Simulation summary

At the r2SCAN+U level, TiCu16Y7O32 in P1 shows a mass density of 6.11 g/cc and a decomposition energy (negative if stable) of 28 meV/atom.
At the DFT-r2SCAN level, the (10-2) face of Au3Ba6Sb in P2_1/m shows a work function of 2.6 eV.
According to DFT-r2SCAN, a dilute O solute in Ti3ZrN4 in Cmmm has a N-site substitutional solution enthalpy of O of -4.66 eV, a solution energy of O on the N site at saturation of 0.46 eV and a misfit volume of substitutional oxygen on the nitrogen sublattice of 1.0 Å³.
At the DFT-r2SCAN level, ULaO4 in I4_1/amd shows a highest magnetic moment on any atom of 0.97 Bohr magnetons, a net magnetization of 0.14 T and a min(E_non-FM) − E_FM of 5 meV per magnetic atom.
At the derived from r2SCAN, and from the RPA on the lowest face (on RPBE's orbitals, with r2SCAN's relaxation) level, AlW in P4/nmm shows a Rice–Thomson ratio μb/γ (b = atomic spacing, γ = RPA surface energy) of 21.9.
At the DFT-r2SCAN level, a neutral Ga vacancy in spinel MgGa2O4 in Fd-3m shows a total magnetic moment change ΔM upon vacancy formation of 1 Bohr magnetons.
At the r2SCAN+U level, the (01-11) face of In4Sc2O9 in P-3c1 shows a surface energy γ of 1.5 J/m^2.
At the DFT-HSE06 level, Zr3O3N2 in Cmcm shows a computed E_g of 4.1 eV.
According to DFT-r2SCAN, interstitial Fe in InIr2O6 in P21/m (remark: may include the filling of a band) has a binding energy (BE) of one additional Fe atom of 0.76 eV.
At the DFT-r2SCAN level, garnet-type In2Ca3Ge3O12 shows a mass density of 5.04 g/cc, a decomposition energy (negative if stable) of -52 meV/atom and an atomisation energy per atom of 5.25 eV/atom.
According to r2SCAN+rVV10, the (310) surface of MgCd2TeSe2 in Cmc21 has a surface energy γ of 0.4 J/m^2.
At the DFT-r2SCAN level, CrTa2B2 in P4/mbm shows a Wulff shape elongation of 1, a flatness of the equilibrium crystal habit of 1, an area fraction of the dominant facet family in the Wulff shape of 42 %, a weighted surface energy of the Wulff shape of 3.737 J/m^2, a formation energy E_f of 5 nm NPs of -0.399 eV/atom and an equilibrium morphology sphericity of 0.96.
At the DFT-HSE06 level, In3YN4 in Cm shows a computed minimum direct band gap of 1.42 eV and a computed E_g^SOC of 1.33 eV.
At the DFT-r2SCAN level, ZrPbO3 in I4/m shows a V/N of 17 A^3/atom. Measurements on ZrPbO3 (Pbam) find a volume of 14.25 Å³/atom (300 K, diffraction).
At the DFT-r2SCAN level, CaHf4N5 in R-3m shows a Wulff shape elongation of 1, a flatness of the equilibrium crystal habit of 1.101, an area fraction of the dominant facet family in the Wulff shape of 92 %, a weighted surface energy of the Wulff shape of 1.47 J/m^2, a formation energy E_f of 5 nm NPs of -1.704 eV/atom and an equilibrium morphology sphericity of 0.83.
According to DFT-r2SCAN, the (11-26) face of Al2Ni7Mg2Pr in R-3m (spin polarisation off) has a surface energy γ of 1.5 J/m^2.
According to DFT-r2SCAN, Cu2Ti3 in P4/nmm has a G-modulus of 58 GPa and a Young's modulus of elasticity of 152 GPa.
At the DD-r2SCANH level, DyNaSe2 in R-3m (remark: 4f levels left out) shows a bandgap difference (lowest direct − fundamental, DD-r2SCANH) of 1.04 eV.
According to the study of doping limits (r2SCAN, against HSE06's band edges), SnKSb in P6_3mc has an upper limit of the Fermi level under n-type doping, measured down from the CBM of -0.20 eV and a p-type pinning energy relative to the VBM of -0.68 eV.
At the r2SCAN+rVV10, with faces that a learned potential relaxed and DFT didn't level, stannite-type ZnCu2SiTe4 (face: (1 1 0)) shows an E_form of a 5 nm particle from MLFF-relaxed slabs not re-relaxed in DFT of -0.096 eV/atom.
At the DFT-r2SCAN level, the (031) face of Nb8Ta7HfC16 in P-1 shows a surface energy γ of 1.7 J/m^2.
At the DFT-r2SCAN level, the (100) face of AlTlSe2 in I4/mcm shows a surface energy γ of 0.2 J/m^2.
At the DFT-PBEsol level, Sn2Al6Co in P-62m shows an E_f of -0.1 eV/atom.
At the vdW-DF-cx level, Bi2Sn2Te5 in P-3m1 shows a computed E_g of 0.3 eV.